{"formula": "Cd7S6Se", "sg": "R3m", "case": "substitutional In impurity at the Cd site (site 1 of 7), 1 in 21", "xc": "HSE06", "calculated largest energy gap near the Fermi level [eV]": 1.350, "calculated energy of the lowest unoccupied state relative to the highest occupied state [eV]": 0.000}
{"formula": "Fr2SiCl6", "sg": "Fm-3m", "case": "substitutional Se impurity at the Cl site, 1 in 24", "xc": "HSE06", "remark": "doubtful: the run may have ended in a false, metastable or unconverged electronic or spin state", "calculated largest energy gap near the Fermi level [eV]": 2.715, "calculated energy of the lowest unoccupied state relative to the highest occupied state [eV]": 0.000}
{"formula": "MgCd5SeTe5", "sg": "Pm", "case": "substitutional P impurity at the Se site, 1 in 4", "xc": "LDA", "calculated largest energy gap near the Fermi level [eV]": 0.697, "calculated energy of the lowest unoccupied state relative to the highest occupied state [eV]": 0.000}
{"formula": "Ga8P7As", "sg": "P1", "case": "neutral As-on-P antisite (site 4 of 7), 32-atom cell", "xc": "r²SCAN", "calculated largest energy gap near the Fermi level [eV]": 1.738, "calculated energy of the lowest unoccupied state relative to the highest occupied state [eV]": 1.738}
{"formula": "sodium orthotitanate", "sg": "P-1", "case": "neutral O self-interstitial, 36-atom cell", "xc": "HSE06", "calculated largest energy gap near the Fermi level [eV]": 4.935, "calculated energy of the lowest unoccupied state relative to the highest occupied state [eV]": 4.935}
{"formula": "chalcopyrite zinc silicon phosphide", "case": "substitutional Pb impurity at the Si site, 1 in 8", "experiment": "undoped ZnSiP2 (chalcopyrite, I-42d): band gap 2.15 eV (single crystal, 77 K, pseudodirect, lowest of three valence bands, polarized optical absorption)", "xc": "DD-RSH-CAM", "calculated largest energy gap near the Fermi level [eV]": 1.859, "calculated energy of the lowest unoccupied state relative to the highest occupied state [eV]": 1.859}
{"formula": "Sr2TiO3F2", "sg": "P4/nmm", "case": "substitutional vanadium impurity at the Ti site, 25% V", "experiment": "undoped Sr2TiO3F2 (P4/nmm): band gap 3.36 eV (powder, 295 K, diffuse reflectance)", "xc": "GW (G₀W₀@r2SCAN)", "calculated largest energy gap near the Fermi level [eV]": 2.429, "calculated energy of the lowest unoccupied state relative to the highest occupied state [eV]": 2.429}
{"formula": "In5GaSb6", "sg": "P1", "case": "neutral In vacancy (site 1 of 3), 36-atom cell", "xc": "HSE06", "calculated largest energy gap near the Fermi level [eV]": 0.277, "calculated energy of the lowest unoccupied state relative to the highest occupied state [eV]": 0.000}
{"formula": "InGa3Al2Sb6 (indium gallium aluminum antimonide)", "sg": "C2", "case": "neutral Ga-on-Al antisite (site 2 of 2), 36-atom cell", "xc": "evGW0@r2SCAN", "calculated largest energy gap near the Fermi level [eV]": 1.107, "calculated energy of the lowest unoccupied state relative to the highest occupied state [eV]": 1.107}
{"formula": "MgCd2HgTe4 (magnesium cadmium mercury telluride)", "sg": "Pm", "case": "substitutional S impurity at the Te site (next to 1 Cd, 2 Hg and 1 Mg), 1 in 16", "xc": "mBJ", "calculated largest energy gap near the Fermi level [eV]": 1.191, "calculated energy of the lowest unoccupied state relative to the highest occupied state [eV]": 1.191}
{"formula": "aluminum tetraoxycarbide", "sg": "Cmc21", "case": "substitutional Mo impurity at the Al site (site 1 of 3), 1 in 24", "xc": "SCAN+rVV10", "calculated largest energy gap near the Fermi level [eV]": 2.650, "calculated energy of the lowest unoccupied state relative to the highest occupied state [eV]": 0.457}
{"formula": "Ga8PAs7", "sg": "P2", "case": "Cd substituting for Ga (site 3 of 4), 1 in 16", "xc": "HSE06", "calculated largest energy gap near the Fermi level [eV]": 1.325, "calculated energy of the lowest unoccupied state relative to the highest occupied state [eV]": 0.000}
{"formula": "Mg3Zn4O7", "sg": "Imm2", "xc": "r2SCAN+SOC", "calculated largest energy gap near the Fermi level [eV]": 2.136, "calculated energy of the lowest unoccupied state relative to the highest occupied state [eV]": 2.136}
{"formula": "NbVO5 (niobium vanadium oxide)", "sg": "Pnma", "xc": "HSEsol", "calculated largest energy gap near the Fermi level [eV]": 3.299, "calculated energy of the lowest unoccupied state relative to the highest occupied state [eV]": 3.299}
{"formula": "scheelite-type yttrium orthovanadate", "case": "substitutional Lu impurity at the Y site, 1 in 8", "experiment": "undoped YVO4 (zircon, I41/amd): band gap 3.8 eV (single crystal, optical absorption and reflectance)", "xc": "HSE06", "calculated largest energy gap near the Fermi level [eV]": 4.335, "calculated energy of the lowest unoccupied state relative to the highest occupied state [eV]": 4.335}
{"formula": "ScAlO3 perovskite", "sg": "Pnma", "xc": "LDA", "calculated largest energy gap near the Fermi level [eV]": 4.668, "calculated energy of the lowest unoccupied state relative to the highest occupied state [eV]": 4.668}